Computed values

Sc2TaVO8 [I-4], ε_biax = -3% in the (001) plane, all other strains zero by PBEsol => hole mass (harmonic mean over directions) 1.882 m_e, energy relative to the unstrained cell 30.60 meV/atom, mean in-plane stress, positive in tension -16.67 GPa
SnGe2O6 [C222], at a pressure of 8 GPa by r2SCAN (remark: doubtful) => hole mass (harmonic mean over directions) 1.618 m_e
Cd2Zn8S8TeSe [Pm] by PBEsol => hole mass (harmonic mean over directions) 0.315 m_e
HfZrTi2O8 [C222], +3% strain along [010], no Poisson relaxation by mBJ (remark: doubtful) => hole mass (harmonic mean over directions) 4.029 m_e
Ga2AlN3 [P3m1], [11-20] axis strained uniaxially by +3% by LDA => hole mass (harmonic mean over directions) 0.485 m_e, energy relative to the unstrained cell 8.617 meV/atom, uniaxial stress, positive in tension 8.477 GPa
Li2TaNbO6 [R-3] by WC => hole mass (harmonic mean over directions) 1.812 m_e
GaAlSb2 [Pm], [010] axis strained uniaxially by +1.6% by PBEsol (remark: doubtful: the gap is so narrow that the bands may be inverted) => hole mass (harmonic mean over directions) 0.082 m_e
CuSbOS [R3m] by PBE (remark: doubtful) => hole mass (harmonic mean over directions) 0.566 m_e
Ba2ZrTiO6 [Pmm2], -2.25% biaxial strain in the (001) plane by PBE (remark: doubtful) => hole mass (harmonic mean over directions) 1.380 m_e
Al2PAs [P3m1] by revPBE+D3(BJ) => hole mass (harmonic mean over directions) 0.350 m_e
YLuSi2O7 [C2], ε_biax = -0.8% in the (001) plane by PBE => hole mass (harmonic mean over directions) 2.721 m_e, energy relative to the unstrained cell 1.221 meV/atom, mean in-plane stress, positive in tension -1.683 GPa
ZrSnCl6 [P-31m] by rev-vdW-DF2 => hole mass (harmonic mean over directions) 0.751 m_e
delafossite CuAlO2 [R-3m], +0.8% biaxial strain in the (0001) plane by WC (remark: doubtful) => hole mass (harmonic mean over directions) 1.691 m_e; vs lab value: unstrained CuAlO2 (delafossite 3R, R-3m): hole mass 0.9 m_e (single crystal, in the basal plane, 300 K, ARPES)
Pb3HfSnO7 [I4mm] by rSCAN => hole mass (harmonic mean over directions) 1.146 m_e
GaSc3O6 [R3], +1% biaxial strain in the (0001) plane by PBEsol => hole mass (harmonic mean over directions) 1.232 m_e, energy relative to the unstrained cell 2.361 meV/atom, mean in-plane stress, positive in tension 3.705 GPa
β-Si3N4, at a pressure of 3 GPa by PBEsol => hole mass (harmonic mean over directions) 1.004 m_e
Mg4H7F [Amm2] by PBEsol => hole mass (harmonic mean over directions) 1.293 m_e, shear modulus (Hill average) 34.50 GPa, Young's modulus (Hill average) 85.88 GPa, Poisson's ratio (Hill average) 0.245, longitudinal speed of sound in a polycrystal 7.800 km/s
PbZnSSe [P3m1] by PBE+U => hole mass (harmonic mean over directions) 0.533 m_e
B2NAs [P-6m2], using the B2NP cell parameters by LDA (remark: doubtful: the gap is so narrow that the bands may be inverted) => hole mass (harmonic mean over directions) 0.042 m_e
Pb7S6Se [C2/m], [001] axis strained uniaxially by -1% by r2SCAN (remark: doubtful) => hole mass (harmonic mean over directions) 0.146 m_e
YScAl2O6 [P-3m1] by PBEsol => hole mass (harmonic mean over directions) 1.143 m_e
LaLuO3 [C2/m] by r2SCAN (remark: doubtful) => hole mass (harmonic mean over directions) 2.188 m_e
PbGeSi4N8 [Pm] by GFN1-xTB (tight binding) => hole mass (harmonic mean over directions) 1.599 m_e
SnGe3S4 [Pm] by LDA => hole mass (harmonic mean over directions) 0.429 m_e